First-principles data

At the r²SCAN level, RbAuC$_2$ [P4$_2$/mmc, no. 131] shows a density of 4.761 g/cm³, a mean distance to the nearest neighbour of 1.942 Å, a lattice constant a of 5.165 Å, a lattice constant c of 8.013 Å and a mean distance from Rb to its 8 nearest neighbours of 3.327 Å.
According to GGA-PBEsol, 4H-silicon carbide [P6$_3$mc, no. 186] (+0.8% [11-20] uniaxial strain) has a calculated band gap of 2.05 eV. In the lab, unstrained SiC (4H, P63mc) shows a band gap of 3.29 eV.
At the PET-MAD-S 1.6 (machine-learned potential) level, TlCdRhBr6 [P312] (remark: without LO-TO splitting) shows a highest zone-center phonon frequency of 237 cm⁻¹.
According to GGA-PBEsol, SrMn$_2$Sb$_2$ [P-3m1, no. 164] (remark: not the ground state; doubtful) has a largest spin moment on one atom of 3.273 μB.
According to GGA-PBEsol, MnCoNiTl [F-43m, no. 216] (lattice fixed to that of MnCoNiSn) (remark: without LO-TO splitting) has a highest zone-center phonon frequency of 242 cm⁻¹.
At the GLLB-SC level, Zn$_2$Cd$_4$Te$_5$Se [Cm, no. 8] shows a hole mass (harmonic mean over directions) of 0.242 m_e.
At the GGA-PBEsol level, Ga3Al2P4Bi [R3m] shows a formation energy of -0.31 eV per atom.
At the vdW-DF-cx level, antiperovskite Co$_3$PdN shows a net magnetic moment of 0.99 μB per atom.
According to GGA-PBEsol, Zr$_3$Ti$_3$CuSe$_2$ [P-62m, no. 189] has a resistivity at 300 K of 47.2 μΩ cm.
According to r²SCAN, RbCsAuBi [Ama2, no. 40] has a mean electron effective mass of 0.23 electron masses.
According to LDA, CeRuAsO [P4/nmm, no. 129] has a density of states within about 0.2 eV of the Fermi level of 1.737 states/eV per atom, a spin polarisation near the Fermi level of 64.84 % and a largest spin moment on one atom of 0.494 μB.
According to GGA-PBEsol, Ni$_3$Ga$_2$Al [P4/mmm, no. 123] has a volume of 11.8 Å³ per atom.